compound & symmetry & system & experiment & method & result \\
\hline
CaFCl & P4/nmm & -1.5% biaxial strain in the (001) plane & - & DFT-PBE & hole mass (harmonic mean over directions) 4.938 m_e \\
Na$_2$PtH$_4$ & I4/mmm & - & - & DFT-r2SCAN & calculated smallest direct gap 2.551 eV \\
GaB$_2$PAs$_2$ & P3m1 & - & - & MACE-MPA-0 (machine-learned potential) & bulk modulus 99 GPa \\
CsNbS3 & Pm-3m & - & - & rSCAN & density of states within about 0.2 eV of the Fermi level 0.370 states/eV per atom \\
InGaN2 & P3m1 & -1.5% biaxial strain in the (11-20) plane & In0.5Ga0.5N (alloy, wurtzite, P63mc): band gap 1.75 eV (film, 295 K, optical absorption) & revPBE+D3(BJ) & calculated band gap 0.31 eV \\
AlTaO$_4$ & I4$_1$md & - & AlTaO4 (alumotantite, Pbcn): density 7.47 g/cm³ & DFT-PBEsol & density 7.282 g/cm³; mean distance to the nearest neighbour 1.908 Å; lattice constant a 6.474 Å; lattice constant c 5.917 Å; shortest distance from Al to another atom 1.889 Å \\
TaTiCo$_6$Al$_4$ & Pmm2 & -1.5% biaxial strain in the (001) plane, other dimensions held & - & DFT-PBE & density of states within about 0.4 eV of the Fermi level 0.530 states/eV per atom; spin polarisation near the Fermi level 27.33 %; largest spin moment on one atom 0.601 μB; energy relative to the unstrained cell 7.337 meV/atom; mean in-plane stress, positive in tension -6.366 GPa \\
CuNi$_3$ & Pm$\bar{3}$m & - & - & DFT (LDA) & largest spin moment on one atom 0.464 μB \\
RuCoPdNi & Pmmm & - & - & DFT-PBE & net moment 1.05 μB/atom \\
MAX-phase Nb$_2$CGa & - & - & - & DFT-r2SCAN & energy of formation -0.64 eV/atom \\
Bi2ScFeO6 & R3 & - & - & DFT-PBEsol & largest spin moment on one atom 3.876 μB \\
Re$_3$CuZn$_4$ & Im$\bar{3}$m & - & - & MS2 & calculated band gap 0.00 eV \\